{"compound": "trigonal Li2SnF6", "space_group": "P321, trigonal", "method": "r²SCAN", "theoretical smallest direct gap [eV]": 6.476}
{"compound": "tetragonal BaLiPt", "space_group": "P4/nmm, tetragonal", "method": "PET-MAD-S 1.6 (machine-learned potential)", "elastic constant C44 [GPa]": 20.87, "Poisson's ratio (Hill average)": 0.310, "longitudinal speed of sound in a polycrystal [km/s]": 2.779, "transverse speed of sound in a polycrystal [km/s]": 1.457, "elastic Debye temperature [K]": 166.8}
{"compound": "monoclinic In3S4", "space_group": "C2/m, monoclinic", "method": "PET-OMat-S (machine-learned potential)", "shear modulus (Hill average) [GPa]": 21.65, "Young's modulus (Hill average) [GPa]": 55.39, "energy relative to the Fd-3m structure [meV/atom]": 18.67, "Poisson's ratio (Hill average)": 0.279, "longitudinal speed of sound in a polycrystal [km/s]": 3.881, "transverse speed of sound in a polycrystal [km/s]": 2.148}
{"compound": "tetragonal Fe3Co3Ni2", "space_group": "P4mm, tetragonal", "method": "MACE-MPA-0 (machine-learned potential)", "lowest optical phonon at the zone centre (negative if imaginary) [cm⁻¹]": 108.0}
{"compound": "rhombohedral CsNaTlBi", "space_group": "R3m, rhombohedral", "method": "GGA-PBEsol", "remark": "doubtful: the gap is so narrow that the bands may be inverted", "mean electron mass [electron masses]": 0.26}
{"compound": "gamma-Y2Si2O7", "method": "MACE-MPA-0 (machine-learned potential)", "energy of formation [eV per atom]": -3.39}
{"compound": "tetragonal BeMnO2", "space_group": "I-42d, tetragonal", "method": "RS-DDH", "remark": "not the ground state", "theoretical band gap [eV]": 3.34}
{"compound": "monoclinic C2H6Hg", "space_group": "P2_1/c, monoclinic", "method": "DD-RSH-CAM", "theoretical band gap [eV]": 6.55}
{"compound": "cubic RuPtRhAl", "space_group": "F-43m, cubic", "system": "on the lattice of RuPtNiAl", "method": "WC", "mean Fermi velocity [10⁵ m/s]": 2.269}
{"compound": "tetragonal Ti5W2", "space_group": "I4/mmm, tetragonal", "method": "PET-OMat-S (machine-learned potential)", "bulk modulus [GPa]": 121}
{"compound": "hexagonal Hf3IrCu2Al3", "space_group": "P-62m, hexagonal", "system": "at 12 GPa", "method": "r²SCAN-L", "density of states within about 0.2 eV of the Fermi level [states/eV per atom]": 0.619}
{"compound": "tetragonal B5PAs2Sb2", "space_group": "I-4m2, tetragonal", "method": "HSE", "theoretical band gap [eV]": 1.19}
{"compound": "Ti5Pb", "space_group": "Cmmm", "system": "-0.5% biaxial strain in the (001) plane", "method": "r²SCAN", "longest distance from Ti to its first shell of neighbours [Å]": 3.078, "strain normal to the (001) plane [%]": 0.638}
{"compound": "TaNbCo4", "space_group": "F-43m", "method": "MACE-MPA-0 (machine-learned potential)", "bulk modulus [GPa]": 240}
{"compound": "cubic W3Pt", "space_group": "Pm-3n, cubic", "method": "EAM (force field)", "volume [Å³ per atom]": 16.6}
{"compound": "wurtzite-stannite Cu2CdGeS4", "space_group": "Pmn21", "system": "-1.6% uniaxial strain along [001]", "method": "GGA-PBEsol", "volume [Å³ per atom]": 19.3, "lab value": "unstrained Cu2CdGeS4 (Pmn21): volume = 19.85 Å³/atom (diffraction)"}